ZnCuO2 (space group P3m1) by DFT (r2SCAN) -> lowest optical phonon at the zone centre (negative if imaginary) 79.17 cm⁻¹
ordered Mg0.5Zn0.5O (space group R-3m) by PW91 -> calculated band gap 2.93 eV; vs observed: Mg0.5Zn0.5O (alloy, P63mc): band gap 4.5 eV (film)